With HSE06@PBE, we obtain for beta-carborundum (-1% biaxial strain in the (001) plane) a calculated minimum direct energy gap of 5.743 eV. In the lab, unstrained SiC (3C, F-43m) shows a smallest direct gap of 5.8 eV (X5v-X1c critical point transition, assigned with band calculation, reflectivity).
With SCAN, we obtain for monoclinic W<sub>4</sub>S<sub>5</sub>Se<sub>3</sub> (space group Pm) (+2% biaxial strain in the (001) plane) an effective mass of electrons of 0.40 m_e.
Calculations on monoclinic CoPtNi<sub>2</sub>Si<sub>4</sub> (space group Pm) (+1.2% biaxial strain in the (001) plane) with DFT (LDA) yield an average volume per atom of 12.5 A^3/atom.
Calculations on monoclinic W<sub>7</sub>Ta (space group C2/m) with DFT-r2SCAN yield an enthalpy of formation of -0.06 eV/atom.
Calculations on trigonal ZnCdHgSe<sub>3</sub> (space group P3m1) with DFT-HSE06 yield a calculated bandgap of 0.93 eV.
Calculations on LiNbO3 (space group P4mm) with DFT-PBEsol yield an average volume per atom of 12.4 A^3/atom. In the lab, LiNbO3 (R3c) shows a volume of 10.55 Å³/atom (diffraction).
Calculations on trigonal Al<sub>2</sub>NCl (space group P3m1) (at 8 GPa) with rVV10 yield a ΔV/V<sub>0</sub> of -16.48 %.
Calculations on trigonal Mg<sub>2</sub>Cd<sub>3</sub>Zn<sub>3</sub>O<sub>8</sub> (space group P3m1) (-1.2% biaxial strain in the (11-20) plane) with DFT-PBEsol (remark: doubtful: the gap is so narrow that the bands may be inverted) yield a directionally averaged hole effective mass (harmonic mean) of 0.588 m_e.
Calculations on monoclinic HgZn<sub>5</sub>Te<sub>6</sub> (space group Cm) with SCAN yield a directionally averaged hole effective mass (harmonic mean) of 0.175 m_e.
Calculations on orthorhombic cobalt monosilicide (CoSi) (space group Pmmn) with PET-OMat-S (machine-learned potential) yield an enthalpy of formation of -0.42 eV/atom. Measurements on CoSi (P213) find a formation enthalpy of -100.3 kJ/mol.
With PBE+D3, we obtain for tetragonal BiI<sub>2</sub> (space group I4/mmm) a density of states within about 0.2 eV of the Fermi energy of 0.616 states/eV per atom and an average v<sub>F</sub> of 4.987 10⁵ m/s.
Calculations on tetragonal HfZr<sub>2</sub>SiO<sub>8</sub> (space group I-4) (at 10 GPa) with WC yield a calculated minimum direct energy gap of 4.181 eV.